1. Mg2Y [P6_3/mmc, no. 194]: DFT (PBEsol) volume 25.8 Å³ per atom
2. ordered GaTe0.25Se0.75 [P3m1, no. 156], +2.4% strain along the [11-20] axis, no transverse cell relaxation: PBE0@PBE computed smallest direct gap 1.585 eV
3. Ba4PbSn5O15 [P4/mmm], -1% biaxial strain in the (001) plane: DFT (PBE) lattice constant a 4.135 Å, lattice constant c 21.01 Å, density 7.350 g/cm³, mean distance to the nearest neighbour 2.245 Å, shortest distance from Sn to its first shell of neighbours 2.062 Å, longest distance from Sn to its first shell of neighbours 2.111 Å
4. Ti2CN [Pmm2, no. 25], +1.6% strain applied along the [010] axis: DFT (r2SCAN) lattice constant a 2.675 Å, lattice constant b 3.022 Å, lattice constant c 5.126 Å, density 4.879 g/cm³, mean distance to the nearest neighbour 2.173 Å, shortest distance from C to its first shell of neighbours 2.169 Å
5. ScAuP [P-62m]: PET-OMat-S (machine-learned potential) (remark: without LO-TO splitting) highest zone-center phonon frequency 273 cm⁻¹
6. anatase-type tin(IV) oxide, biaxial ε∥ = +1.2%, (001) plane: DFT (r2SCAN) volume 13.8 Å³ per atom [experimental value: unstrained SnO2 (P42/mnm): volume 11.91 Å³/atom (diffraction)]
7. 1T-HfS2 [P-3m1]: HSE03 computed smallest direct gap 2.470 eV
8. PtBiSb [R3], -1% biaxial strain in the (0001) plane: LAK density of states within about 0.4 eV of the Fermi level 0.207 states/eV per atom
9. TaWC2 [R-3m, no. 166]: PET-OMAD-S (machine-learned potential) formation energy -0.25 eV per atom
10. PbZrBr6, 2D sheet, biaxial in-plane strain ε = -1.5%: DFT (PBEsol) electron affinity 4.19 eV
11. zinc silicon nitride (ZnSiN2) [P-6m2, no. 187]: PBE+D3(BJ) density of states within about 0.2 eV of the Fermi level 0.385 states/eV per atom, mean Fermi velocity 3.498 10⁵ m/s
12. Ga3Al3P5As [Pmm2, no. 25], +1% strain along the [100] axis, no transverse cell relaxation: PET-MAD-S 1.6 (machine-learned potential) energy relative to the unstrained cell 0.959 meV/atom, uniaxial stress, positive in tension 1.450 GPa
13. ordered Ge0.5Si1.5C3 [R3m, no. 160], under 8 GPa pressure: vdW-DF-cx density of states within about 0.2 eV of the Fermi level 0.222 states/eV per atom
14. ordered Sn0.5Si0.5C [R3m, no. 160]: PET-MAD-S 1.6+D3(BJ) (machine-learned potential) formation energy 0.34 eV per atom
15. Al2NP [R3m], +2% uniaxial strain along [1-100], other dimensions held: PET-MAD-S 1.6 (machine-learned potential) energy relative to the unstrained cell 3.745 meV/atom, uniaxial stress, positive in tension 3.908 GPa
16. InGa2As2Sb [I-4m2]: DFT (r2SCAN) (remark: without LO-TO splitting) highest zone-center phonon frequency 242 cm⁻¹